According to MACE-MPA-0 (machine-learned potential), the (010) surface of Ta2WCN2 (Amm2) (13.2 Å film) has a surface energy of 2.37 J/m².
At the r2SCAN+rVV10 level, GaAl6SiAs8 (Pmm2, no. 25) (distant pair) (remark: doubtful: it includes the strain energy of another functional's geometry) shows an interaction energy of the pair (negative for attraction) of -0.181 eV.
According to PBE, ordered In0.5Al1.5O3 (Cm, no. 8) has a calculated band gap of 3.10 eV.
According to r2SCAN, the (100) surface of NbMoAs2 (Imm2) (5.0 Å film) has a density of states within about 0.2 eV of the Fermi level of 0.379 states/eV per atom.
According to PET-OMat-S (machine-learned potential), the hexagonal GaP (10-10) surface (slab thickness = 9.9 Å) has a surface energy of 0.64 J/m². As measured, GaP (F-43m) has a surface energy of 0.94 J/m² ((110) face, fracture energy, fracture experiments).
According to PBEsol, InCl (Cmcm, no. 63) has a volume of 27.4 Å³ per atom. When InCl (P213) is measured, the volume is 29.56 Å³/atom (diffraction).
According to PBEsol, a substitutional S impurity at the N site (S_N) (site 3 of 8) in ordered Ge0.5Si2.5N4 (Pm, no. 6) (substituted fraction x = 1/16) has a substitution energy of 4.71 eV.
According to PET-OMat-S (machine-learned potential), ordered CsSn0.5Ge0.5Cl3 (P4/mmm, no. 123) has a shear modulus (Hill average) of 11.07 GPa, a Young's modulus (Hill average) of 28.79 GPa, an elastic constant C11 of 50.66 GPa, an elastic constant C12 of 10.60 GPa, an elastic constant C13 of 10.87 GPa and an elastic constant C33 of 50.18 GPa.
According to PBEsol, the CuO (101) surface (P4_2/mmc, no. 131) (slab thickness = 7.7 Å) has a work function of 5.10 eV. Experiment gives CuO (C2/c) a work function of 5.34 eV (photoemission).
At the PET-OMat-S+D3(BJ) (machine-learned potential) level, a neutral Ag vacancy (V_Ag) in AgNO3 (R3c, no. 161) (40-atom supercell, elemental reference states) shows a formation energy of -0.04 eV.
According to PBEsol, the NbMn (010) surface (Cmmm, no. 65) (slab thickness = 8.9 Å) has a work function of 4.48 eV.
According to LDA, Ga substituting for W (site 3 of 4) in W4S7Se (Pm) (12.5% Ga) (remark: doubtful) has a calculated widest gap near the Fermi level of 0.604 eV.